DFT results

Within PBEsol, monoclinic Sc3BiTe5Se (P21/m, monoclinic) is found to have a volume of 29 Å³ per atom.
Within HSE06, Ge3Sn (Fm-3m) is found to have a calculated band gap of 0.0 eV.
Within HSE06+D3(BJ), monoclinic AuCl3 (P21/c, monoclinic) (under +3% shear between [001] and [010]) is found to have a calculated band gap of 2.4 eV.
Within PBEsol, tetragonal In4Ga3AlAs8 (P-4m2, tetragonal) (+3% axial strain in the [110] direction) is found to have an energy relative to the unstrained cell of 3.928 meV/atom and a uniaxial stress, positive in tension of 1.796 GPa.
Within r2SCAN+D3(BJ), C4H6N2O4 (P-1) (at 1 GPa) is found to have a longest distance from C to its first shell of neighbours of 1.532 Å and a change in volume of -4.930 %.
Within HSE06, orthorhombic Ta3Ti3WIr5 (Cmm2, orthorhombic) (at 10 GPa) is found to have a calculated band gap of 0.0 eV.
Within PBEsol, trigonal Cr4Zn2CS (P-3m1, trigonal) (remark: not the ground state) is found to have a lowest optical phonon at the zone centre (negative if imaginary) of 83.15 cm⁻¹.
Within r2SCAN, SrIr2O6 (P-31m) (+0.75% uniaxial strain along [0001]) is found to have a volume of 14 Å³ per atom.
Within MS-PBEl, CdZr3C2 (P63/mmc) (remark: doubtful: it includes the strain energy of another functional's geometry) is found to have a formation energy of -0.7 eV per atom.
Within r2SCANh, orthorhombic PbGe2SSe2 (Imm2, orthorhombic) (at 4 GPa) is found to have an onset of strong absorption (10 per μm) of 1.375 eV, a reflectance at 589 nm of 53.40 %, a refractive index at 589 nm of 5.583, an extinction coefficient at 589 nm of 2.142, a refractive index at 193 nm of 0.992 and an extinction coefficient at 193 nm of 2.090.
C14 TaCo2 (P63/mmc, hexagonal) (under biaxial strain of +2.4% in the (10-10) plane) was studied in EAM (force field), where its volume equals 13 Å³ per atom. Measurements on unstrained TaCo2 (Fd-3m) find a volume of 12.59 Å³/atom (diffraction).
Within PBEsol, tetragonal CsClF (I4/mmm, tetragonal) is found to have a shear modulus (Hill average) of 8.39 GPa, a Young's modulus (Hill average) of 22.13 GPa, an elastic constant C11 of 28.66 GPa, an elastic constant C12 of 16.38 GPa and an elastic constant C13 of 11.11 GPa.